Simulation summary

Q: What does PBE+U give for Zn$_2$MoO$_4$(SeO$_3$) (#4)?
A: The calculated smallest direct gap is 3.81 eV.

Q: What does LDA give for CsNbB$_2$O$_6$ (#31)?
A: The a-axis length is 7.502 Å, the b-axis lattice constant is 3.906 Å and the cell length c is 9.605 Å.
As measured, it has a = 7.527, b = 3.988, c = 9.717 Å (diffraction, on the paper's own axes).

Task: estimate the LDA result for rock-salt TmTe (Fm-3m) (4f electrons in the valence).
Answer: net magnetization 0.55 μ_B/atom

Task: estimate the DD-r2SCANH with spin-orbit coupling result for Ca2Ge (Pnma) (on the r2SCAN structure).
Answer: calculated smallest direct gap 0.87 eV

Task: estimate the RPBE result for B2 TmZn.
Answer: bulk modulus B$_0$ 60 GPa
Experimentally, it has a bulk modulus of 70.7 GPa (300 K).

Q: What does revPBE give for BaMnO$_3$ (barium manganite) (#186)?
A: The static dielectric constant ε$_0$ is 30.5.

Task: estimate the r2SCAN0 result for BaMgF4 (Cmc21).
Answer: ε$_∞$ 2.13

Q: What does rVV10 give for PbFeO(BO$_3$) (#62)?
A: The formation enthalpy is -1.80 eV atom⁻¹.

Q: What does BEEF-vdW give for Sr(OH)$_2$ (strontium hydroxide) (#62)?
A: The a-axis length is 10.265 Å, the b-axis lattice constant is 3.991 Å and the cell length c is 6.217 Å.

Task: estimate the RPBE result for B1 lead(II) telluride.
Answer: formation enthalpy -0.42 eV atom⁻¹
Measurements on PbTe (Fm-3m) find a formation enthalpy of -70.7 kJ/mol (298 K).

Task: estimate the revPBE+D3 result for orthorhombic lithium copper vanadate.
Answer: calculated smallest direct gap 0.49 eV
When it is measured, the optical gap is 2.15 eV (single crystal, along b, ellipsometry on cooling).

Q: What does r²SCAN give for B2 RhGa?
A: The a-axis length is 3.004 Å.
When it is measured, a = 3.006 Å (B2).